First-principles data

Formula & Symmetry & System & Functional & Remark & Highest-frequency Γ mode without LO–TO splitting [1/cm] & experiment \\
\hline
CrB-type YGe & - & +0.8% (001) biaxial strain & HSE06 & without LO-TO splitting & 208 & - \\
ordered SnSe1.5Te0.5 & P-6m2, no. 187 & - & r2SCAN+rVV10 & without LO-TO splitting & 200 & - \\
Ga5PAs3Sb & R3m & +2.25% uniaxial strain along [11-20], other dimensions held & PBEsol & without LO-TO splitting & 342 & - \\
SrZn4S5 & C2/m, no. 12 & - & PBEsol & without LO-TO splitting & 328 & - \\
Pb4MgS5 & R-3m & at 1 GPa & HSE06 & without LO-TO splitting & 292 & - \\
ordered Sn0.5Ge0.5 & C2/m, no. 12 & under 2 GPa & PBEsol & without LO-TO splitting & 273 & - \\
SnGe2O6 & Ima2, no. 46 & - & MACE-MPA-0 (machine-learned potential) & without LO-TO splitting & 841 & - \\
CO2 & P42/mnm & at 2 GPa & rVV10 & without LO-TO splitting & 2279 & CO2 (alpha-CO2 (cubic), Pa-3): highest zone-centre phonon 2344 cm⁻¹ (film, 65 K, infrared transmission spectroscopy) \\
Mg2PbGeN4 & Pmn21 & on the lattice of Mg2SnGeN4 & r2SCAN & without LO-TO splitting & 750 & - \\
rutile NbO2 & P42/mnm & on the lattice of MoO2 & PBEsol & without LO-TO splitting & 679 & - \\
Au2AgZn & Cmmm & - & HSE06 & without LO-TO splitting & 177 & - \\
HfSi2O6 & Cm, no. 8 & - & r2SCAN & without LO-TO splitting & 910 & - \\
inverse spinel Fe3O4 & - & -1.5% strain applied along the [001] axis & SevenNet-0 (machine-learned potential) & without LO-TO splitting & 563 & unstrained Fe3O4 (cubic spinel (above Verwey transition), Fd-3m): highest zone-centre phonon 670 cm⁻¹ (single crystal, 150 K, polarized Raman scattering) \\
ScNiAs & F-43m & - & LDA & without LO-TO splitting & 280 & - \\
Cu2InSnSb2 & R3m, no. 160 & lattice fixed to that of Au2InSnSb2 & PBEsol & without LO-TO splitting & 106 & - \\
ordered Na0.5Rb0.5Au & P4/mmm, no. 123 & - & PET-OMAD-S (machine-learned potential) & without LO-TO splitting & 169 & - \\